Computed values

Li2TcSi3 (space group P63/mmc)
functional: DFT-r2SCAN
calculated band gap: 0.00 eV

WSi2As2P2 (space group R3m)
functional: r2SCAN+rVV10
crystallographic density D_x: 5.40 g/cm^3
cohesive energy per atom: 4.68 eV per atom

LuAuSi (space group P-6m2), element: Au
functional: PBEsol, harmonic
lowest zone-centre optic phonon wavenumber calculated with PBEsol (negative when imaginary): 91 cm^-1
highest zone-centre vibrational frequency in PBEsol neglecting LO–TO splitting: 313 cm^-1
PBEsol frequency of the softest cell-doubling mode (negative values denote imaginary modes): 43 cm^-1
largest imaginary phonon frequency from PBEsol (shown as negative, 0 if none): 0 cm^-1
ω_max (PBEsol phonons): 361 cm^-1
centroid of the PBEsol phonon density of states: 158 cm^-1

Mn2O3 (space group R-3)
functional: r2SCAN+U
net magnetization: 0.00 μ_B/atom

KTaMoO6 (space group R3m), gap: G0W0, wavelength: 285, thickness: 500
functional: G₀W₀@r2SCAN
calculated G₀W₀ quasiparticle gap to which the spectrum is aligned: 2.78 eV
bandgap calculated with G0W0: 2.78 eV

Cu3MgS8 (space group C2/m)
functional: r2SCAN, for the best-conducting or the mean polarisation
lowest plasmon excitation energy (polarization-averaged or polarized along the best-conducting direction): 1.85 eV

Sr-hardystonite (Sr2ZnSi2O7)
functional: r2SCAN, averaged at 300 K
mean hole effective mass m_h*: 2.79 m_e

Cs2LiCoF6 (space group P-3m1)
functional: Boltzmann equation in r2SCAN+U
directionally averaged κ_L at 300 K (BTE, r2SCAN+U): 1.59 W m⁻¹ K⁻¹
κ_lat along the lowest-conductivity axis (T = 300 K, BTE, r²SCAN+U): 1.16 W m⁻¹ K⁻¹
κ_lat anisotropy ratio (max/min) at 300 K from BTE calculations using r2SCAN with a Hubbard U correction: 2.12

RbSrCl3 (space group R-3)
functional: r2SCAN+rVV10
volume: 35.2 Å³/atom

Tl2Pd3AuSe6 (space group P-3m1)
functional: r2SCAN+rVV10
volume: 22.6 Å³/atom

BaBC3N3(CN) (space group C2/m)
functional: DFT-HSE06
calculated band gap: 4.68 eV

BaAu2GeSe4 (space group I222)
functional: DFT-HSE06
calculated band gap: 1.04 eV

Tl3AsO4 (space group P63)
functional: r2SCAN with spin-orbit coupling
VB-edge spin splitting Δ_v from r2SCAN: 14 meV
CBM spin splitting (r2SCAN): 0.000 meV
α_R (CBM, r2SCAN): 0.09 eV Å
fraction of the CBM spin texture along a single axis (r2SCAN): 35 %
r2SCAN overall share of conduction-band-edge spins along a single axis: 35 %

Mn7CuSi13 (space group Cc)
functional: DFT-r2SCAN
net magnetization: 0.00 μ_B/atom

Pt2Ge (space group I4/mmm)
functional: linear response in PBEsol
electron-phonon coupling constant λ: 0.27

TlSnTeBr (space group R3m)
functional: r2SCAN+rVV10
crystallographic density D_x: 6.42 g/cm^3
energy above the lowest-energy combination of other phases: 48 meV/atom
cohesive energy per atom: 3.00 eV per atom

ScTaN2 (space group P63/mmc)
functional: DFT-r2SCAN
volume: 10.7 Å³/atom

MgCd2TeO6 (space group R3)
functional: DFT-r2SCAN
net magnetization: 0.00 μ_B/atom

Cs2NaBiCl6 (space group Fm-3m)
functional: DD-RSH-CAM with spin-orbit coupling
calculated bandgap difference (lowest direct − fundamental, DD-RSH-CAM): 0.34 eV

SrPdZn2 (space group Cmcm)
functional: r2SCAN, for the best-conducting or the mean polarisation
lowest plasmon excitation energy (polarization-averaged or polarized along the best-conducting direction): 10.41 eV

DyMgIn (space group P-62m)
functional: PBEsol, at 300 K with vibrations
atomic volume at 300 K with phonon contributions (PBEsol): 24.84 Å³/atom

Cu3AsS4 (space group P-43m)
functional: r2SCAN, from the optical spectrum
Drude plasma frequency: 2.20 eV

SrICl (space group Pnma)
functional: DD-r2SCANH with spin-orbit coupling
calculated band gap: 5.77 eV

SrH2 (space group Fm-3m)
functional: DFT-r2SCAN
bulk modulus B_0: 37 GPa
experiment: SrH2 (P63/mmc): bulk modulus = 42.4 GPa (extrapolated to zero pressure from above about 7 GPa, at room temperature, by x-ray diffraction under compression, on a powder)